Calculated properties

Crystal, Symmetry, Case, Method, Volume [Å³ per atom], measured
LiV4O4F, P21/m, -, r2SCAN+U, 9.8, -
Ag2MnI4, I-42m, -, r2SCAN+U, 37.9, -
AgPb2ReO6, P-1, -, r2SCAN meta-GGA, 18.0, -
Hf3Ni2IrAl3, P-62m, -, r2SCAN meta-GGA, 16.1, -
Ge5As4, C2/m, -, r2SCAN meta-GGA, 26.3, -
CoPO4, I-4, -, r2SCAN meta-GGA, 15.3, -
CuScW2O8, P1, -, r2SCAN meta-GGA, 11.8, -
NaOsO3, R-3, spin-unpolarized, r2SCAN meta-GGA, 12.5, -
CsFeTe2, C2/m, -, r2SCAN+rVV10, 36.4, -
spinel CdMn2O4, -, -, r2SCAN meta-GGA, 11.9, -
Sc3Cu4Sn3, P3m1, -, r2SCAN meta-GGA, 18.4, -
MgMnTi2O6, R3, -, r2SCAN+U, 10.6, -
Cs2AgBiI6 double perovskite, -, -, GGA-PBE, 46.0, -
V3Mo3SnSi, R3, -, GGA-PBE, 14.9, -
Pd3Zn, Pm-3m, -, r2SCAN meta-GGA, 14.5, -
KMgSb, P4/nmm, -, r2SCAN meta-GGA, 31.9, volume 31.65 Å³/atom (diffraction)